Calculated properties

Task: estimate the PW91 result for Br3CsPb (Pnma).
Answer: calculated band gap 2.85 eV

When AgZr2 (I4/mmm) is measured, the volume is 21.08 Å³/atom (diffraction).
Task: estimate the r²SCAN result for AgZr2 (I4/mmm).
Answer: volume 21.3 Å³ per atom

In the lab, Na2O (Fm-3m) shows a volume of 14.25 Å³/atom (diffraction).
Task: estimate the LDA result for Na2O (Pn-3m).
Answer: volume 19.7 Å³ per atom

Task: estimate the MACE-MPA-0 (machine-learned potential) result for Fe4InLiO8 (F-43m) (remark: not the ground state).
Answer: bulk modulus 132 GPa